DFT results

When AgGaSi5 in P4/mmm is calculated with HISS+SOC, the density of states within about 0.2 eV of the Fermi level is 0.346 states/eV per atom.

When MoRu2Si3Zr3 in Amm2 is calculated with HSEsol, the calculated band gap is 0.0 eV.

When Al3InP4 in Cm is calculated with DFT-PBEsol (remark: without LO-TO splitting), the top optical phonon is 439 cm⁻¹.

When GaGeO3 in P-31m is calculated with DFT (LDA), the lowest optical phonon at the zone centre (negative if imaginary) is 136.8 cm⁻¹.

We ran MACE-MPA-0 (machine-learned potential) on Fe6GaGe in P4/mmm and found that its volume is 12 Å³ per atom.

When tetragonal platinum(II) sulfide (uniaxial strain ε = +2% along [100]) is calculated with TASK, the calculated band gap is 0.9 eV. In experiments on unstrained PtS (P42/mmc), the optical gap is 0.8 eV (298 K).

When Al2Y3Zn in P4/mmm is calculated with DFT-PBEsol, the elastic constant C33 is 90.04 GPa, the elastic constant C44 is 66.52 GPa, the Drude plasma energy (mean over directions) is 3.185 eV, the Drude plasma energy (in the basal plane) is 3.340 eV, the Drude plasma energy (along c) is 2.848 eV and the resistivity times mean free path, ρλ (mean over directions) is 21.75 10⁻¹⁶ Ω m².

When zinc-blende GaAs in F-43m (+4.5% uniaxial strain along [001]) is calculated with GFN1-xTB (tight binding), the volume is 24 Å³ per atom. Measurements on unstrained GaAs (F-43m) find a volume of 22.59 Å³/atom (diffraction).

We ran r2SCAN+rVV10 on Pt2S4Se3Sn2Te in Cm (remark: doubtful: it includes the strain energy of another functional's geometry) and found that its energy of mixing from SnPtS2Te2 and SnPtS2Se2 in the P2/m structure is 2.766 meV/atom.

When GeMg2S6Sn in R3 is calculated with DFT-HSE06, the mean electron mass is 0.20 electron masses.

We ran DFT-HSE06 on Cl6PoRb2 in Fm-3m and found that its calculated smallest direct gap is 4.263 eV.

When CuInNSc2 in P4/mmm is calculated with DFT-r2SCAN, the volume is 16 Å³ per atom.

We ran BEEF-vdW on CoTa2 in I4/mcm (ε_biax = -3% in the (001) plane) and found that its volume is 15 Å³ per atom. In the lab, unstrained CoTa2 (I4/mcm) shows a volume of 15.49 Å³/atom (diffraction).

We ran DFT-r2SCAN on C4Ti2WZr in R3m and found that its volume is 11 Å³ per atom.

When Mg3S4Se2Zn3 in P4mm is calculated with DFT-r2SCAN, the density is 4.291 g/cm³, the mean distance to the nearest neighbour is 2.533 Å, the lattice constant a is 3.718 Å, the lattice constant c is 15.54 Å and the mean distance from the Zn site to its 6 nearest neighbours is 2.600 Å.

We ran DFT-PBEsol on Cl4Cs2F2Ge in I4/mmm and found that its mean electronic relative permittivity is 2.619 and its long-wavelength refractive index (mean over directions) is 1.618.

We ran DFT (LDA) on Cu2SiS3 in Imm2 (-1.5% biaxial strain in the (010) plane) and found that its energy relative to the unstrained cell is 4.509 meV/atom and its mean in-plane stress, positive in tension is -2.753 GPa.

We ran PET-MAD-S 1.6 (machine-learned potential) on AuInSn2 in P4/mmm and found that its shear modulus (Hill average) is 9.32 GPa, its Young's modulus (Hill average) is 26.63 GPa, its Poisson's ratio (Hill average) is 0.428, its longitudinal speed of sound in a polycrystal is 2.763 km/s, its transverse speed of sound in a polycrystal is 0.981 km/s and its elastic Debye temperature is 115.8 K.

We ran SOGGA on Ge2SiSn in Fmm2 (ε_biax = +3% in the (010) plane) and found that its volume is 27 Å³ per atom.

When Ti2AgCu in P4mm is calculated with DFT-r2SCAN, the density is 7.169 g/cm³, the mean distance to the nearest neighbour is 2.680 Å, the lattice constant a is 3.172 Å, the lattice constant c is 6.149 Å and the mean distance from the Ti site to its 14 nearest neighbours is 2.915 Å.

When BrCsHI in Pm is calculated with GW (G₀W₀@HSE06), the calculated smallest direct gap is 6.458 eV.

We ran SevenNet-0 (machine-learned potential) on CuInO6Si2 in R32 (remark: without LO-TO splitting) and found that its top optical phonon is 817 cm⁻¹.

When carbon dioxide in P42/mnm (at 2 gigapascals) is calculated with PBEsol+D3 (remark: without LO-TO splitting), the top optical phonon is 2365 cm⁻¹. Experimentally, CO2 (alpha-CO2 (cubic), Pa-3) has a highest zone-centre phonon of 2344 cm⁻¹ (film, 65 K, infrared transmission spectroscopy).

When AsGa2InP2 in Cm is calculated with SCAN+rVV10, the calculated smallest direct gap is 1.186 eV.

When AlBGa3P5 in R3m (uniaxial ε_[11-20] = -2.25%, ε⊥ = 0) is calculated with DFT-HSE06, the calculated smallest direct gap is 1.529 eV, the energy relative to the unstrained cell is 5.377 meV/atom and the uniaxial stress, positive in tension is -4.184 GPa.

When Ba2CaB2S6 in C2/m is calculated with DFT-r2SCAN, the energy of formation is -1.6 eV per atom.

We ran DFT (LDA) on PdRuSi in F-43m and found that its density of states within about 0.2 eV of the Fermi level is 0.685 states/eV per atom and its mean Fermi velocity is 5.189 10⁵ m/s.

When CLu2 in P-3m1 is calculated with DFT-HSE06, the calculated band gap is 0.0 eV.

When 1T-platinum disulfide (strained +3.38% in shear between [1-100] and [0001]) is calculated with DFT (LDA) (remark: doubtful: it relaxed to a cell whose proportions differ from the given one's by over 8%), the energy relative to the unstrained cell is 3.185 meV/atom and the shear stress is 1.777 GPa.

When AlKSi in P63/mmc is calculated with PET-OMAD-S (machine-learned potential), the energy of formation is 0.0 eV per atom.

We ran DFT (LDA) on CuNiZn2 in P4/mmm (remark: doubtful: it includes the strain energy of another functional's geometry) and found that its energy of formation is -0.2 eV per atom.

When K2NaSb in F-43m is calculated with DFT-r2SCAN, the mean electron mass is 0.15 electron masses.